[PBEsol] rock-salt NaCl (001) surface (Fm3̄m), 11.2 Å slab: calculated bandgap energy = 5.03 eV; vs experimental value: bulk NaCl (Fm-3m): band gap 8.81 eV
[HSEsol] TiPtSi (Pnma), (010) surface, 9.5 Å film: calculated bandgap energy = 0.00 eV
[PBE0@PBE] GeSiN₂O (100) surface (P2₁), 14.4 Å slab: calculated bandgap energy = 5.18 eV
[PBE+D3] InGaS2 (R3m), sheet, 2 layers: calculated bandgap energy = 1.46 eV
[PBE0@PBE] Bi₃SbTe₆ (Cm): calculated bandgap energy = 0.91 eV
[HSEsol] hexagonal delafossite ScCuO₂ (112̄0) surface, 6.4 Å slab: calculated bandgap energy = 3.48 eV; vs experimental value: bulk ScCuO2 (phase not stated): optical gap 3.3 eV
[r²SCAN] SiGe (Imm2), (110) surface, 10.3 Å film, hydrogen-capped: calculated bandgap energy = 1.00 eV; vs experimental value: Si0.5Ge0.5 (alloy, amorphous): optical gap 1.43 eV (film, hydrogenated a-Si,Ge:H, about 50 at.% Ge, magnetron sputtered, Tauc plot)
[HSE06] HfSTe, sheet (remark: doubtful: the result may owe much to the strain of another method's geometry): calculated bandgap energy = 0.25 eV
[PBEsol] AcH₂ (Fm3̄m): calculated bandgap energy = 0.00 eV
[PBE] KLiTaNbO₆ (R3): calculated bandgap energy = 2.81 eV
[HSE06@PBE] BiSbTe₃ (R3m), sheet, 3-layer-thick film: calculated bandgap energy = 0.56 eV
[HSE06@PBE] CdZn₂Se₃ (112̄0) surface (P3m1), 6.2 Å slab: calculated bandgap energy = 2.56 eV
[PBE] NiAs-type CrTe (101̄0) surface, 14.0 Å slab: calculated bandgap energy = 0.00 eV; vs experimental value: bulk CrTe (B8_1 (NiAs type), P63/mmc): band gap 0 eV (metallic, no gap)
[B3LYP] Y2Sc3AlN6 (C2/m), (010) surface, 14.6 Å film: calculated bandgap energy = 1.84 eV
[r²SCAN] Pb₈Se₃STe₄ (I4/mmm): calculated bandgap energy = 0.37 eV
[PBEsol] SnSi3 (P3m1), (11-20) surface, 6.0 Å film, hydrogen-capped: calculated bandgap energy = 2.00 eV
[r²SCAN] tetragonal HfO₂ (100) surface, 8.9 Å slab: calculated bandgap energy = 3.77 eV; vs experimental value: HfO2 (phase not stated): band gap 5.6 eV (approximate, gate dielectric)
[PBE0@PBE] MgCd₂S₃ (Cm): calculated bandgap energy = 3.39 eV
[PBEsol] hexagonal Gd₂O₃ (0001) surface, 11.7 Å slab: calculated bandgap energy = 2.97 eV; vs experimental value: bulk Gd2O3 (Ia-3): band gap 5.6 eV
[PBE] cubic AlAs (110) surface, 14.1 Å slab: calculated bandgap energy = 0.82 eV; vs experimental value: bulk AlAs (F-43m): band gap 2.2 eV (0 K)
[PBEsol+D3] ordered HgTe₀.₅S₀.₅ (P4̄m2): calculated bandgap energy = 0.00 eV
[r²SCAN] AlGaPSb (Pm) (remark: doubtful: so small a gap may close between the k-points): calculated bandgap energy = 0.06 eV
[HSE06@PBE] MoWSe₃Te, sheet: calculated bandgap energy = 1.84 eV
[PBE] In₆TeS₅, sheet: calculated bandgap energy = 1.63 eV
[r²SCAN] Ca2TiSnO6 (R3): calculated bandgap energy = 3.71 eV
[PBE0@PBE] YNbO₄ (001) surface (P2/c), 10.5 Å slab: calculated bandgap energy = 6.25 eV; vs experimental value: bulk YNbO4 (monoclinic fergusonite, C2/c): band gap 4.56 eV (powder, 300 K, diffuse reflectance)
[PBE0@PBE] ZnTe (F-43m): calculated bandgap energy = 2.91 eV; vs experimental value: band gap 2.26 eV (bulk)
[PBEsol] CuInO₂ (P3m1): calculated bandgap energy = 0.00 eV
[PBEsol] In₂AlBSb₄ (Pmm2): calculated bandgap energy = 0.00 eV
[LDA] WP (112̄0) surface (P6̄m2), 8.0 Å slab: calculated bandgap energy = 0.00 eV; vs experimental value: bulk WP (Pnma): band gap 0 eV (a metal, no gap)
[SCAN] BaSrZrTiO₆ (Pmmm): calculated bandgap energy = 2.75 eV
[HSE06] In₄AlP₃As₂ (112̄0) surface (R3m), 6.3 Å slab: calculated bandgap energy = 1.22 eV